Computed values

## V3Al7 (space group C2/m)
r2SCAN meta-GGA results
V 3d partial density of states at the Fermi level per eV per V atom: 1.06
Al 3p partial density of states at the Fermi level per eV per Al atom: 0.13

## ZnLaAsN (space group P63mc)
r2SCAN meta-GGA results
number of 4s electrons per arsenic atom in filled states: 1.7
arsenic 4s band centre (filled states only, Fermi level at zero): -10.20 eV
number of 4p electrons per arsenic atom in filled states: 4.1
arsenic 4p band centre (filled states only, Fermi level at zero): -1.77 eV
number of 2p electrons per nitrogen atom in filled states: 4.0
nitrogen 2p band centre (filled states only, Fermi level at zero): -1.63 eV

## YbMnSi2O7 (space group C2)
r2SCAN+U results
J_s: 0.46 T
spin polarization P at the Fermi energy: -32 %

## CdAuEu (space group Pnma)
r2SCAN meta-GGA results
volume per atom: 24.8 Å3/atom
experiment: volume 24.91 Å³/atom (diffraction)

## CrZn2O4 (space group Imma)
r2SCAN+U results
volume per atom: 10.4 Å3/atom

## SnSc4SbTe2 (space group P2/m)
r2SCAN+rVV10 results
single-crystal elastic constant C11: 120 GPa
single-crystal elastic constant C12: 37.1 GPa
single-crystal elastic constant C13: 47.6 GPa
single-crystal elastic constant C22: 119 GPa
single-crystal elastic constant C23: 48.2 GPa
single-crystal elastic constant C33: 106 GPa

## K2PtBr4 (potassium tetrabromoplatinate) (space group P4/mmm)
r2SCAN+rVV10 results
mean net atomic charge of K from Bader analysis: 0.85 e
mean net atomic charge of Pt from Bader analysis: 0.32 e
mean net atomic charge of Br from Bader analysis: -0.50 e

## C14H18N4Se2 (space group P-1)
r2SCAN+rVV10 results
energy above the convex hull: 187 meV per atom
cohesive energy (E_coh): 4.62 eV/atom
volumetric mass density: 1.85 g/cc

## Ga2Ni5Si (space group I4/mmm)
r2SCAN meta-GGA results
mean Bader atomic volume of nickel: 11.0 Å³
mean Bader atomic volume of gallium: 11.5 Å³
mean Bader atomic volume of silicon: 11.4 Å³

## Ga4Ru2La3 (space group C2/m)
r2SCAN meta-GGA results
interband part of Im ε(ω) at a photon energy of 3 eV: 13
interband part of Im ε(ω) at a photon energy of 5 eV: 7.2

## NaK2As (space group P63/mmc)
r2SCAN+rVV10 results
effective mass of conduction electrons within the a–b plane: 0.16 m0
electron effective mass along the c axis: 0.18 m0

## Au2Rh3Ca8 (space group Cmmm)
r2SCAN meta-GGA results
optical absorption per unit volume of a small spherical particle in water between 400 and 700 nm: 33 μm²/μm³
optical absorption per unit volume of a small spherical particle in water between 700 and 1350 nm: 5.3 μm²/μm³